Computed values

Task: estimate the r2SCAN meta-GGA result for Zn substituting for Mg in MgSc2In (Fm-3m) (1 in 8).
Answer: mean density of states in a window of roughly ±0.4 eV centred on E<sub>F</sub> 0.725 states/eV per atom

Q: What does r2SCAN meta-GGA give for tetragonal Rh<sub>8</sub>Pt intermetallic (I4/mmm)?
A: The heat of formation is -0.01 eV per atom.

Task: estimate the DFT-LDA result for an As substitutional on S (next to 4 Zn) in trigonal MgZn<sub>2</sub>S<sub>3</sub> (magnesium zinc sulfide) (P31m) (on 1 of 18 sublattice sites) (remark: doubtful: the moment doesn't fit the electron count, so bands are partly filled on this k-mesh).
Answer: net magnetic moment of the simulation cell (spin only) 0.592 Bohr magnetons and maximum local spin moment 0.239 Bohr magnetons

Q: What does r2SCAN meta-GGA give for hexagonal Ti<sub>2</sub>Ir<sub>2</sub>SiGe (P-6m2)?
A: The D<sub>calc</sub> is 10.97 g/cm3, the mean nearest-neighbour (NN) spacing is 2.560 Å, the a-axis length is 4.210 Å, the length of lattice vector c is 5.726 Å, the average distance from Ge to its 3 nearest neighbors is 2.431 Å and the average distance from Si to its 3 nearest neighbors is 2.431 Å.

Q: What does HSE06 hybrid DFT give for the (010) surface plane of monoclinic PdNiSn<sub>4</sub> intermetallic (P2<sub>1</sub>/c) (10.4 Å thick film) (remark: doubtful: the cells may differ in a second way, such as a distortion that only some of them made, so their differences needn't come from the stated change)?
A: The mean density of states in a window of roughly ±0.2 eV centred on E<sub>F</sub> is 0.279 states/eV per atom.

Q: What does HISS give for a neutral vacant Ti site (next to 4 Cu, 4 Ti and 4 Zn) in tetragonal Ti<sub>3</sub>CuZn<sub>2</sub> intermetallic (P4/mmm) (cell size N<sub>atoms</sub> = 24)?
A: The mean density of states in a window of roughly ±0.4 eV centred on E<sub>F</sub> is 0.694 states/eV per atom.

Q: What does DFT-LDA give for tetragonal MnIr<sub>3</sub>Al<sub>2</sub> intermetallic (P4/mmm)?
A: The mean density of states in a window of roughly ±0.4 eV centred on E<sub>F</sub> is 0.442 states/eV per atom and the maximum local spin moment is 3.205 Bohr magnetons.

Task: estimate the HSE06 hybrid DFT result for a sheet of TaMoTe4.
Answer: mean density of states in a window of roughly ±0.4 eV centred on E<sub>F</sub> 0.283 states/eV per atom

Task: estimate the r2SCAN+SOC result for the (100) surface plane of tetragonal Pt<sub>3</sub>Cu<sub>4</sub> intermetallic (I4/mmm) (6.8 Å thick film).
Answer: mean density of states in a window of roughly ±0.2 eV centred on E<sub>F</sub> 0.573 states/eV per atom

Experiment gives SrTiO3 (cubic perovskite, Pm-3m) an ionisation energy of 7.5 eV ((001) face, photoelectron spectroscopy).
Task: estimate the GGA-PBEsol result for the (100) surface plane of monoclinic SrTiO<sub>3</sub> (strontium titanate) (P2<sub>1</sub>/m) (10.8 Å thick film).
Answer: IP 5.55 eV

Task: estimate the GGA-PBEsol result for a neutral interstitial C atom in trigonal Zr<sub>2</sub>NiAu<sub>3</sub>Al<sub>2</sub> intermetallic (P3m1) (cell size N<sub>atoms</sub> = 32).
Answer: mean density of states in a window of roughly ±0.4 eV centred on E<sub>F</sub> 0.415 states/eV per atom

Task: estimate the GGA-PBEsol result for a Cu substitutional on Au in cubic Au<sub>12</sub>Ge (gold germanide) (Im-3) (on 1 of 24 sublattice sites).
Answer: substitution energy E<sub>sub</sub> 0.01 eV